{"compound": "Ge2SiN4", "space_group": "Pm", "method": "PBEsol", "a-axis length [angstrom]": 7.898, "cell length b [angstrom]": 3.024, "length of lattice vector c [angstrom]": 7.908, "mass per unit volume [g cm⁻³]": 4.647, "average nearest-neighbor distance [angstrom]": 1.784, "β (conventional cell) [degrees]": 119.8}
{"compound": "Zn2SeTe", "space_group": "No. 156", "method": "PET-OMat-S (machine-learned potential)", "lowest zone-center optical phonon frequency (negative if imaginary) [1/cm]": 43.24}
{"compound": "VW2MoSi8", "space_group": "No. 65", "method": "SCAN", "remark": "doubtful: the average over energy may be far from the value at the Fermi level itself, and can even change the other way", "density of electronic states g(E) within roughly 0.4 eV on either side of the Fermi level [states/eV per atom]": 0.239}
{"compound": "antiperovskite Mn3ZnC", "space_group": "No. 221", "system": "spins ferromagnetic", "method": "PBEsol", "net magnetization [μB/atom]": 1.39, "observed": "Mn3ZnC (cubic perovskite, Pm-3m): saturation moment per atom 0.942 μB (ferromagnetic cubic phase, extrapolated from 231 K)"}
{"compound": "VPtSi", "space_group": "No. 216", "method": "PBE", "volume per atom [Å3/atom]": 16.5}
{"compound": "L10 CoPt", "space_group": "P4/mmm", "method": "LDA", "remark": "without LO-TO splitting", "top zone-centre optical mode [1/cm]": 235}
{"compound": "InGa2Al3P6", "space_group": "No. 8", "method": "PBEsol", "a-axis length [angstrom]": 12.96, "cell length b [angstrom]": 3.905, "length of lattice vector c [angstrom]": 11.06, "mass per unit volume [g cm⁻³]": 3.418, "average nearest-neighbor distance [angstrom]": 2.371, "β (conventional cell) [degrees]": 115.2}
{"compound": "MgZn3S4", "space_group": "No. 221", "system": "at 5 GPa", "method": "PBEsol", "a-axis length [angstrom]": 4.981, "mass per unit volume [g cm⁻³]": 4.685, "average nearest-neighbor distance [angstrom]": 2.490, "minimum first-shell distance around S [angstrom]": 2.490, "longest center-to-vertex distance in the S coordination polyhedron [angstrom]": 2.490, "ΔV/V0 [%]": -4.715}
{"compound": "RbNiCl3", "space_group": "P63/mmc", "method": "PBE", "highest spin magnetic moment among all atomic sites [Bohr magnetons]": 1.481, "observed": "ordered moment 1.3 μB (for Ni, neutron diffraction)"}
{"compound": "bulk Janus 3R-MoSSe", "method": "rev-vdW-DF2", "E_form [eV/atom]": -0.85}
{"compound": "GeSi4C", "space_group": "P3m1", "method": "r2SCAN", "density of electronic states g(E) within roughly 0.2 eV on either side of the Fermi level [states/eV per atom]": 0.114}
{"compound": "ZnTe", "system": "+1.2% biaxial strain in the (001) plane", "method": "SevenNet-0 (machine-learned potential)", "remark": "without LO-TO splitting", "top zone-centre optical mode [1/cm]": 154, "observed": "unstrained ZnTe (zinc blende, F-43m): highest zone-centre phonon 177 cm⁻¹ (single crystal, 300 K, off-resonance Raman)"}
{"compound": "Li2TaNbO6", "space_group": "C2", "system": "+3% uniaxial strain along [001], other dimensions held", "method": "PET-MAD-S 1.6 (machine-learned potential)", "strain energy [meV atom⁻¹]": 3.526, "uniaxial normal stress (compression negative) [GPa]": 3.016}
{"compound": "NbP", "space_group": "No. 109", "method": "PBEsol", "arithmetic mean of the Voigt and Reuss shear moduli [GPa]": 113.5, "E_Hill [GPa]": 287.0, "elastic stiffness c11 [GPa]": 346.6, "elastic stiffness c12 [GPa]": 167.7, "elastic stiffness c13 [GPa]": 136.0, "elastic stiffness c33 [GPa]": 273.7, "observed": "C11 350 GPa (tetragonal non-centrosymmetric, single crystal, 77 K, ultrasound pulse-echo), C33 280 GPa (tetragonal, 1.8 K, ultrasound pulse-echo with density)"}
{"compound": "hexagonal diamond Sn", "space_group": "P63/mmc", "method": "revPBE", "remark": "doubtful", "density of electronic states g(E) within roughly 0.2 eV on either side of the Fermi level [states/eV per atom]": 0.041}
{"compound": "LiTaO3", "space_group": "No. 63", "method": "PBEsol", "E_form [eV/atom]": -2.60, "observed": "LiTaO3 (rhombohedral, R3c): formation enthalpy -2.935 eV/atom (powder, 298 K, oxide melt solution calorimetry with thermochemical cycle)"}